trigonal GdHf16(PN4)(CN2)9N14 (space group P3, trigonal) / HSE06 / calculated bandgap: 3.13 eV
triclinic VW11O33 (space group P1, triclinic) / r2SCAN+U (remark: the magnetic order is undecided) / net magnetization: 0.09 Bohr magnetons per atom
orthorhombic rubidium silicate (space group Cmcm, orthorhombic) / HSE06 / calculated bandgap: 5.09 eV
orthorhombic vanadia (space group Pmmn, orthorhombic) / HSE06 / calculated direct gap E_g^dir: 3.68 eV [experimental value: smallest direct gap = 2.3 eV (powder, diffuse reflectance)]
orthorhombic Hf3O3N2 (space group Cmcm, orthorhombic), (010)-oriented surface / r2SCAN / γ_surf: 1.29 J/m2
rhombohedral Cd7Zn24GeSiTe31 (space group R3m, rhombohedral) / r2SCAN / formation energy per atom: -0.51 eV atom⁻¹
tetragonal NaTlCd2Te4 (space group I-42m, tetragonal) / r2SCAN+rVV10 / incompressibility: 32 GPa
hexagonal Ca6SnO8 (space group P6_3/mmc, hexagonal) / HSE06 / calculated direct gap E_g^dir: 4.67 eV / calculated density: 3.74 g/cm3 / energy above the lowest-energy combination of other phases: 39 meV atom⁻¹
monoclinic Ba6Ti3Te2O18 (space group Cm, monoclinic) / HSE06 / calculated bandgap: 3.76 eV
KGd(CO3)2 (space group C2/c) / HSE06 / calculated bandgap: 5.70 eV
PtTh2N2 (space group P-3m1) / HSE06 / calculated bandgap: 0.94 eV
monoclinic GaTa2Te2 (space group C2/m, monoclinic) / r2SCAN / shear modulus μ: 15 GPa / tensile modulus: 40 GPa
Ti2(OH)2C (space group R-3m), (0001) surface / r2SCAN+D4 / γ_surf: 0.27 J/m2
Ag2GeF6 (space group P321) / r2SCAN / self-trapping energy for holes: 1.46 eV / single-particle level of the hole polaron measured from the VBM: 3.23 eV
trigonal HoAlTeO6 (space group P312, trigonal) / r2SCAN+rVV10 / conduction-band density of states effective mass: 0.52 m_e / hole DOS mass: 13.49 m_e / closest approach in energy of the next band to the lowest conduction band in the vicinity of the CBM: 3.35 eV / m*_e along the lightest axis: 0.53 m_e / largest principal value of the conduction-band effective mass tensor: 0.57 m_e / energy separation between the CBM and the opposite-spin conduction band edge: 0.00 eV
tetragonal CaZn(CO3)2 (space group P-4, tetragonal) / an estimate of Ce³⁺'s light (PBEsol ΔSCF and a learned potential's force constants) / predicted Stokes shift ΔS of the Ce³⁺ activator: 0.32 eV / estimated FWHM of each of the two Ce³⁺ emission bands at room temperature: 241 meV
orthorhombic KW3Te3 (space group Pnma, orthorhombic), (001)-oriented surface / r2SCAN / H2 adsorption energy ΔE_ads in the molecular state from r2SCAN: -0.07 eV
orthorhombic MgIrZn (space group Imma, orthorhombic) / r2SCAN / formation energy per atom: -0.38 eV atom⁻¹
monazite lanthanum(III) phosphate, (010)-oriented surface / r2SCAN / ionisation energy I at the semilocal level: 7.34 eV / E_vac − E_CBM (semilocal DFT): 1.97 eV
ε-Ti2N (space group P42/mnm), (111) surface / r2SCAN / workfunction: 4.17 eV
triclinic Cu11Hg6ZnSn5BTe24 (space group P1, triclinic) / HSEsol (remark: with spin-orbit coupling) / energy above the lowest-energy combination of other phases: 21 meV atom⁻¹
Th2Ni17-type Y2Co17 / r2SCAN / net magnetization: 1.50 Bohr magnetons per atom [experimental value: saturation moment per atom = 1.41 μB (hexagonal)]
cubic Os2TaSi (space group Fm-3m, cubic), (331)-oriented surface / r2SCAN / γ_surf: 1.41 J/m2
tetragonal CsTlLa2Th2Ti2O12 (space group P4mm, tetragonal) / r2SCAN / shear modulus μ: 38 GPa / tensile modulus: 97 GPa